Simulation summary

Calculations on LiAg2SbS3 [Cc] with r2SCAN+rVV10 yield a volume of 21.1 Å³/atom.
With DFT (r2SCAN), we obtain for Ag₃Sb [P4/nmm, #129] a volume of 20.1 Å³/atom. Experimentally, Ag3Sb (Pmm2) has a volume of 18.93 Å³/atom (diffraction).
With DFT (r2SCAN), we obtain for Li₃Ti₂VO₆ [C2/m, #12] a volume of 9.0 Å³/atom.
Calculations on K₂RuO₄ (potassium ruthenate) [P-3m1, #164] with DFT (r2SCAN) yield a volume of 18.4 Å³/atom.
Calculations on Sr3MoO6 [P21/c] with DFT (r2SCAN) yield a volume of 14.7 Å³/atom.
With r2SCAN+U, we obtain for K₅NiGe₂O₈ [P-1, #2] a volume of 18.4 Å³/atom.
With r2SCAN+rVV10, we obtain for Tl₅Tm₂Bi₃Te₁₀ [P2/m, #10] a volume of 34.1 Å³/atom.
Calculations on SmScSb [I4/mmm] with DFT (r2SCAN) yield a volume of 27.3 Å³/atom.
With r2SCAN+rVV10, we obtain for hexagonal FeSe [P63/mmc] a volume of 17.4 Å³/atom. Experimentally, it has a volume of 17.06 Å³/atom (diffraction).
With r2SCAN+U, we obtain for Cd₃Co₃Fe₂O₁₂ [Ia-3d, #230] a volume of 11.5 Å³/atom.
With DFT (r2SCAN), we obtain for Cs2Ti2O5 [R32] a volume of 23.7 Å³/atom.
With DFT (PBE), we obtain for cubic antiperovskite manganese antimony nitride a volume of 12.9 Å³/atom.